{"formula": "Al3PAs2", "sg": "Imm2", "xc": "GFN1-xTB (tight binding)", "Hill-averaged shear modulus GH [GPa]": 31.73, "polycrystalline Young's modulus (Hill) [GPa]": 82.44}
{"formula": "PbSn4S5", "sg": "I4/mmm", "xc": "PBEsol", "Hill-averaged shear modulus GH [GPa]": 31.84, "polycrystalline Young's modulus (Hill) [GPa]": 81.40, "stiffness matrix element C11 [GPa]": 103.9, "stiffness matrix element C12 [GPa]": 65.09, "stiffness matrix element C13 [GPa]": 15.42, "stiffness matrix element C33 [GPa]": 151.4}
{"formula": "Au2Se3 (gold(III) selenide)", "sg": "Fdd2", "xc": "MACE-MPA-0 (machine-learned potential)", "Hill-averaged shear modulus GH [GPa]": 10.60, "polycrystalline Young's modulus (Hill) [GPa]": 28.63, "Poisson's ratio νH in the Hill approximation": 0.350, "longitudinal sound speed in the polycrystalline material [km/s]": 2.386, "S-wave velocity of the polycrystalline material [km/s]": 1.145, "θD from the mean sound velocity [K]": 129.5}
{"formula": "Pb2Si3Ge5", "sg": "I-4m2", "xc": "PET-MAD-S 1.6 (machine-learned potential)", "Hill-averaged shear modulus GH [GPa]": 31.48, "polycrystalline Young's modulus (Hill) [GPa]": 80.62, "stiffness matrix element C11 [GPa]": 107.3, "stiffness matrix element C12 [GPa]": 33.10, "stiffness matrix element C13 [GPa]": 44.96, "stiffness matrix element C33 [GPa]": 90.48}
{"formula": "CaAs2O6", "sg": "P-31m", "xc": "PBE", "Hill-averaged shear modulus GH [GPa]": 63.36, "polycrystalline Young's modulus (Hill) [GPa]": 160.8, "stiffness matrix element C11 [GPa]": 285.1, "stiffness matrix element C12 [GPa]": 109.6, "stiffness matrix element C13 [GPa]": 50.44}
{"formula": "cubic NbSrO3", "xc": "PBEsol", "Hill-averaged shear modulus GH [GPa]": 85.71, "polycrystalline Young's modulus (Hill) [GPa]": 223.5, "stiffness matrix element C11 [GPa]": 376.6, "stiffness matrix element C12 [GPa]": 96.45, "stiffness matrix element C44 [GPa]": 61.01, "Poisson's ratio νH in the Hill approximation": 0.304}
{"formula": "TiSi4C5", "sg": "R3m", "xc": "PET-OMat-S (machine-learned potential)", "Hill-averaged shear modulus GH [GPa]": 120.4, "polycrystalline Young's modulus (Hill) [GPa]": 298.9, "stiffness matrix element C11 [GPa]": 407.9, "stiffness matrix element C12 [GPa]": 98.35, "stiffness matrix element C13 [GPa]": 73.10, "stiffness matrix element C33 [GPa]": 426.4}
{"formula": "Ta2HfCN2", "sg": "P3m1", "xc": "PET-OMAD-S (machine-learned potential)", "Hill-averaged shear modulus GH [GPa]": 138.3, "polycrystalline Young's modulus (Hill) [GPa]": 355.5, "stiffness matrix element C11 [GPa]": 459.4, "stiffness matrix element C12 [GPa]": 151.9, "stiffness matrix element C13 [GPa]": 218.4, "stiffness matrix element C33 [GPa]": 386.1}
{"formula": "Ni2AgIn", "sg": "P-6m2", "xc": "MACE-MPA-0 (machine-learned potential)", "Hill-averaged shear modulus GH [GPa]": 31.00, "polycrystalline Young's modulus (Hill) [GPa]": 83.90, "stiffness matrix element C11 [GPa]": 126.6, "stiffness matrix element C12 [GPa]": 73.81, "stiffness matrix element C13 [GPa]": 72.20, "stiffness matrix element C33 [GPa]": 176.9}
{"formula": "ZrMg2SiO6", "sg": "R3", "xc": "PBE", "Hill-averaged shear modulus GH [GPa]": 87.34, "polycrystalline Young's modulus (Hill) [GPa]": 219.3, "stiffness matrix element C11 [GPa]": 325.7, "stiffness matrix element C12 [GPa]": 136.3, "stiffness matrix element C13 [GPa]": 65.65}
{"formula": "Nb2AlLaO8", "sg": "Cm", "xc": "MACE-MPA-0 (machine-learned potential)", "remark": "doubtful: it relaxed to a cell whose proportions differ from the given one's by over 8%", "Hill-averaged shear modulus GH [GPa]": 28.46, "polycrystalline Young's modulus (Hill) [GPa]": 79.46, "Poisson's ratio νH in the Hill approximation": 0.396, "longitudinal sound speed in the polycrystalline material [km/s]": 6.089, "S-wave velocity of the polycrystalline material [km/s]": 2.528, "θD from the mean sound velocity [K]": 346.0}
{"formula": "Sr2K5As3", "sg": "I4/mmm", "xc": "MACE-MPA-0 (machine-learned potential)", "Hill-averaged shear modulus GH [GPa]": 10.59, "polycrystalline Young's modulus (Hill) [GPa]": 26.59, "stiffness matrix element C11 [GPa]": 32.38, "stiffness matrix element C12 [GPa]": 17.18, "stiffness matrix element C13 [GPa]": 9.11, "stiffness matrix element C33 [GPa]": 29.31}
{"formula": "Au2AgLiI8", "sg": "P-1", "xc": "SevenNet-0+D3(BJ) (machine-learned potential)", "Hill-averaged shear modulus GH [GPa]": 4.75, "polycrystalline Young's modulus (Hill) [GPa]": 13.22}
{"formula": "B3As2Sb", "sg": "Imm2", "xc": "PBE", "Hill-averaged shear modulus GH [GPa]": 107.6, "polycrystalline Young's modulus (Hill) [GPa]": 247.6, "Poisson's ratio νH in the Hill approximation": 0.151, "hardness (Vickers, empirical estimate) [GPa]": 16.24, "longitudinal sound speed in the polycrystalline material [km/s]": 6.912}
{"formula": "hcp cadmium metal", "xc": "SevenNet-l3i5 (machine-learned potential)", "Hill-averaged shear modulus GH [GPa]": 4.58, "polycrystalline Young's modulus (Hill) [GPa]": 13.10, "stiffness matrix element C11 [GPa]": 61.58, "stiffness matrix element C12 [GPa]": 43.90, "stiffness matrix element C13 [GPa]": 27.62, "stiffness matrix element C33 [GPa]": 24.31, "experimental value": "shear modulus = 24 GPa (polycrystal, cast block, average over directions, torsion), Young's modulus = 55 GPa (close-packed hexagonal), C11 = 121 GPa (hexagonal, single crystal, 293 K, ultrasonic), C12 = 40.4 GPa, C13 = 41 GPa (hexagonal, single crystal, 298 K, adiabatic), C33 = 51.22 GPa (hcp, single crystal, 300 K, adiabatic)"}
{"formula": "Ga5BN6", "sg": "R3", "xc": "MACE-MPA-0+D3(BJ) (machine-learned potential)", "Hill-averaged shear modulus GH [GPa]": 102.3, "polycrystalline Young's modulus (Hill) [GPa]": 257.2, "stiffness matrix element C11 [GPa]": 349.6, "stiffness matrix element C12 [GPa]": 131.7, "stiffness matrix element C13 [GPa]": 77.96, "stiffness matrix element C33 [GPa]": 321.7}
{"formula": "GaAuCs2I6", "sg": "P4/mmm", "xc": "MACE-MPA-0 (machine-learned potential)", "Hill-averaged shear modulus GH [GPa]": 7.92, "polycrystalline Young's modulus (Hill) [GPa]": 20.61, "stiffness matrix element C11 [GPa]": 34.62, "stiffness matrix element C12 [GPa]": 12.64, "stiffness matrix element C13 [GPa]": 12.26, "stiffness matrix element C33 [GPa]": 19.19}
{"formula": "wurtzite zinc telluride", "sg": "P6_3mc", "xc": "PET-OMAD-S (machine-learned potential)", "Hill-averaged shear modulus GH [GPa]": 23.25, "polycrystalline Young's modulus (Hill) [GPa]": 60.09, "stiffness matrix element C11 [GPa]": 81.66, "stiffness matrix element C12 [GPa]": 36.82, "stiffness matrix element C13 [GPa]": 25.94, "stiffness matrix element C33 [GPa]": 93.84, "experimental value": "ZnTe (F-43m): shear modulus = 23 GPa (polycrystal, 298 K), Young's modulus = 60 GPa (polycrystal, 298 K)"}
{"formula": "Zn2Cd2MgO5", "sg": "C2/m", "xc": "MACE-MPA-0 (machine-learned potential)", "Hill-averaged shear modulus GH [GPa]": 53.91, "polycrystalline Young's modulus (Hill) [GPa]": 143.6, "Poisson's ratio νH in the Hill approximation": 0.332, "longitudinal sound speed in the polycrystalline material [km/s]": 5.683, "S-wave velocity of the polycrystalline material [km/s]": 2.851, "θD from the mean sound velocity [K]": 421.6}
{"formula": "Mg5Se4Te", "sg": "I-4m2", "xc": "PET-OMAD-S (machine-learned potential)", "Hill-averaged shear modulus GH [GPa]": 12.74, "polycrystalline Young's modulus (Hill) [GPa]": 34.81, "stiffness matrix element C11 [GPa]": 64.74, "stiffness matrix element C12 [GPa]": 28.86, "stiffness matrix element C13 [GPa]": 37.95, "stiffness matrix element C33 [GPa]": 51.30}
{"formula": "GaAs (gallium(III) arsenide)", "xc": "r2SCAN", "Hill-averaged shear modulus GH [GPa]": 46.12, "polycrystalline Young's modulus (Hill) [GPa]": 114.2, "stiffness matrix element C11 [GPa]": 116.0, "stiffness matrix element C12 [GPa]": 50.88, "stiffness matrix element C44 [GPa]": 58.22, "experimental value": "shear modulus = 46.6 GPa, Young's modulus = 116 GPa, C11 = 118.77 GPa (β-ZnS type, single crystal, 298 K), C12 = 54 GPa, C44 = 59.4 GPa (at room temperature, on a single crystal)"}
{"formula": "Ni2AuCoGe4", "sg": "Pm", "xc": "MACE-MPA-0 (machine-learned potential)", "Hill-averaged shear modulus GH [GPa]": 41.88, "polycrystalline Young's modulus (Hill) [GPa]": 111.7, "Poisson's ratio νH in the Hill approximation": 0.334, "longitudinal sound speed in the polycrystalline material [km/s]": 4.252, "S-wave velocity of the polycrystalline material [km/s]": 2.123, "θD from the mean sound velocity [K]": 288.6}
{"formula": "Cu3Pd3Sb2", "sg": "Pmm2", "xc": "PET-OMat-S (machine-learned potential)", "Hill-averaged shear modulus GH [GPa]": 34.75, "polycrystalline Young's modulus (Hill) [GPa]": 95.46, "Poisson's ratio νH in the Hill approximation": 0.374, "longitudinal sound speed in the polycrystalline material [km/s]": 4.170, "S-wave velocity of the polycrystalline material [km/s]": 1.872, "θD from the mean sound velocity [K]": 250.7}
{"formula": "Zn2Cd2Se3Te", "sg": "Pm", "xc": "Stillinger-Weber (force field)", "Hill-averaged shear modulus GH [GPa]": 30.33, "polycrystalline Young's modulus (Hill) [GPa]": 77.92}